DFT results

## β-Ga2O3/β-Al0.75In0.25GaO3 (substrate: β-Al0.75In0.25GaO3(−201))
a dielectric-dependent hybrid with spin–orbit coupling results
remark: this method failed a lab check: barrier for holes
hole barrier from the first layer into the second: -0.0687 eV

## cubic PbS(111)/orthorhombic Ba2ZnBi2(011) heterojunction
r²SCAN+rVV10 with HSE06 band edges results
valence offset (film less substrate): -0.713 eV
conduction offset (film less substrate): -0.301 eV

## orthorhombic InGaN2(100) [wurtzite (11-20)]/zircon-type CaCrO4(110)
r²SCAN+rVV10 results
work of separation: 0.848 J/m²
shortest distance across: 1.97 Å
interface dipole: 0.871 eV

## orthorhombic InVO4(010)/rhombohedral RbLuS2(0001) heterojunction
r²SCAN+rVV10 with HSE06 band edges results
valence offset (film less substrate): -3.70 eV
conduction offset (film less substrate): -2.28 eV

## trigonal La2O2S(01-11)/monoclinic BiVO4(110) heterojunction, lattice match 2
r²SCAN+rVV10 with HSE06 band edges results
valence offset (film less substrate): 0.800 eV
conduction offset (film less substrate): 1.74 eV

## Ta3Cu gate electrode on a-ZrO2
r²SCAN results
remark: a learned potential made the glass
work function of the parted electrode: 4.07 eV
unrelaxed work of separation: 3.24 J/m²

## P-3m1 Cs2PtC2(10-10) on Fm-3m LiBr(100)
r²SCAN+rVV10 with HSE06 band edges results
valence offset (film less substrate): 5.06 eV
conduction offset (film less substrate): 0.440 eV

## PbFCl-type LaSF(001)/orthorhombic Ca2Si(001) heterojunction
r²SCAN+rVV10 with HSE06 band edges results
valence offset (film less substrate): -2.66 eV
conduction offset (film less substrate): -0.979 eV

## hexagonal Zr(0001)/L12 HfIr3(111)
r²SCAN+rVV10 results
work of separation: 5.40 J/m²
shortest distance across: 2.68 Å
contact potential: -0.521 eV

## ZnAs (Pbca)
HSE results
theoretical band gap: 0.90 eV
measured: band gap 0.9 eV (diffuse reflectance)

## rhombohedral LaAlO3(01-12)/stannite Ag2ZnSnS4(001)
r²SCAN+rVV10 results
shortest distance across: 2.16 Å

## NaNi4Zn8 (I4/mmm), (100) surface, no spin
r²SCAN results
surface energy: 1.23 J/m2

## rhombohedral Bi(01-12)/tetragonal PrOBr(001)
r²SCAN+rVV10 results
shortest distance across: 3.67 Å
interface dipole: 0.0432 eV

## HfZrN2 (P4/mmm), (210) surface
r²SCAN results
work function: 2.43 eV

## BaZr(BO3)2 (barium zirconium borate) (R-3)
r²SCAN results
theoretical band gap: 4.88 eV

## 2H-copper aluminum oxide (P63/mmc)
an optimally tuned hybrid (PBE-based) results
tuned share of exact exchange at short range: 26.9 %
spread of the Wannier function that it's tuned on: 0.71 Å²